First-principles data

- ordered Ba0.75Sr0.25Si2 (Cmmm, No. 65): PBEsol a-axis length 8.329 angstrom, unit-cell edge length b 9.813 angstrom, cell length c 7.025 angstrom, mass density 4.189 g/cm3, mean distance to the closest neighbouring atom 2.703 angstrom, smallest first-neighbour distance of strontium 3.348 angstrom
- Sr3Hf3Al16 (C2/m, No. 12), -3% biaxial strain in the (001) plane: PBE a-axis length 27.02 angstrom, unit-cell edge length b 4.357 angstrom, cell length c 7.625 angstrom, mass density 4.568 g/cm3, mean distance to the closest neighbouring atom 2.682 angstrom, smallest first-neighbour distance of aluminum 2.492 angstrom
- GeTiO4 (Cmmm), on the lattice of GeSiO4: PBE mean distance to the closest neighbouring atom 1.844 angstrom, average distance from the Ti site to its 6 nearest neighbors 1.883 angstrom
- ordered Cd0.25Zn0.75Se0.25Te0.75 (P3m1, No. 156), at 4.5 GPa: r²SCAN volume per atom 26.5 Å³ per atom
- AgCo7O8 (R-3m, No. 166): PBE mass density 6.925 g/cm3, mean distance to the closest neighbouring atom 2.021 angstrom, a-axis length 5.832 angstrom, average distance from the Ag site to its 6 nearest neighbors 2.377 angstrom
- TiAl (P4/nmm, No. 129), +1% uniaxial strain along [110]: r²SCAN (remark: doubtful) energy relative to the unstrained structure 0.520 meV atom⁻¹
- wurtzite MgO (P63mc): r²SCAN volume per atom 11.8 Å³ per atom [experimental value: MgO (Fm-3m): volume 9.34 Å³/atom (diffraction)]
- ZrN (P6_3/mmc, No. 194): rSCAN DOS within ~0.2 eV of EF 0.321 states/eV per atom
- Hf2Nb3N5 (I4/mmm): SevenNet-0 (machine-learned potential) volume per atom 11.4 Å³ per atom
- ZrMoSi4 (P2, No. 3), +1.6% uniaxial strain along [001]: revTPSS DOS within ~0.4 eV of EF 0.312 states/eV per atom
- ordered PbHf0.5Ti0.5O3 (P4mm, No. 99): PBEsol0 computed band-gap energy 4.42 eV
- hexagonal La2O3 (P-3m1, No. 164): r²SCAN single-crystal elastic constant C33 133.8 GPa, single-crystal elastic constant C44 63.76 GPa
- NaCr2F7 (C2/c, No. 15): r²SCAN maximum local spin moment 2.840 μ_B
- WReS2Te2 (P-6m2, No. 187), at 6 GPa: PBE DOS within ~0.2 eV of EF 0.367 states/eV per atom
- MoTaS2Se2 (P-6m2, No. 187): PBE+D3(BJ) DOS within ~0.2 eV of EF 0.451 states/eV per atom
- FeZnSSe (Cm, No. 8), +0.8% biaxial strain in the (001) plane: PBE maximum local spin moment 3.127 μ_B, energy relative to the unstrained structure 0.853 meV atom⁻¹, half-trace of the in-plane stress tensor (compression negative) 0.914 GPa